β-InSe (P63/mmc), sheet, 2 layers by HSE06@PBE -> theoretical direct band gap 1.689 eV; vs expt.: bulk InSe (P63/mmc): band gap = 1.28 eV
MoPt, (100) film, about 9 Å thick ({0001} on the underlying hexagonal axes), with Fe for the outermost Mo by PBEsol -> net magnetic moment μ 0.7 Bohr magnetons per atom
Ti-Ta-W compound Ti₂TaW₃ (No. 156) by PBEsol -> bulk modulus B 225 GPa
ordered GaTe₀.₅Se₀.₅ (No. 160), two-dimensional crystal, N = 3 layers by PBE0@PBE -> theoretical direct band gap 1.785 eV; vs expt.: GaTe0.5Se0.5 (alloy, monoclinic, C2/m): band gap = 1.8 eV (nanostructure, photoluminescence)
(001) alpha-cristobalite O₂Si surface, 7.1-Å-thick slab by PW91 (remark: doubtful: it includes the strain energy of another functional's geometry) -> surface energy γ 1.9 J/m2; vs expt.: O2Si (amorphous): mean surface energy = 0.259 J/m² (296 K, heat of solution)
TaWSe₄ (tantalum tungsten selenide) (No. 164), substitutional Cl impurity at the Se site (site 4 of 4), 1-in-24 replacement by r²SCAN+D3(BJ) -> lattice parameter along the a axis 3.366 Å, unit-cell parameter c 25.93 Å, doped-site bond distance d_avg, averaged over the 3 nearest neighbours 2.532 Å, relative change in volume per atom -0.637 %
ordered Ga₀.₅Al₀.₅Sb₀.₅As₀.₅ (No. 6) by PBE+D3(BJ) -> longitudinal acoustic velocity (polycrystalline average) 4.777 km/s, isotropic aggregate VS 2.738 km/s, θD^el 305.7 K
hexagonal Na₃Sb (No. 194) by LDA (remark: doubtful: it includes the strain energy of another functional's geometry) -> ΔEf -0.5 eV per atom; vs expt.: formation enthalpy = -200 kJ/mol (298 K, thermochemical tables)
rutile (O₂Ti), substitutional N impurity at the O site, -1.2% biaxial strain in the (001) plane, 1/16 doping by HSE06 (remark: doubtful) -> theoretical largest spacing between adjacent energy levels near the Fermi level 2.103 eV; vs expt.: undoped O2Ti (rutile, P42/mnm): band gap = 3.02 eV
pyrite-type NiS₂ (No. 205), substitutional Sn impurity at the Ni site, 1-in-8 replacement by revTPSS -> DOS within ~0.4 eV of EF 0.685 states/eV per atom
Ba-Sr-Bi compound BaSrBi (No. 44) by PET-MAD-S 1.6+D3(BJ) (machine-learned potential) -> arithmetic mean of the Voigt and Reuss shear moduli 18.51 GPa, polycrystalline Young's modulus (Hill) 44.72 GPa, ν_VRH 0.208, longitudinal acoustic velocity (polycrystalline average) 2.926 km/s, isotropic aggregate VS 1.777 km/s, θD^el 169.6 K
V2W3 (C2/m) by optB88-vdW -> theoretical band-gap energy 0.0 eV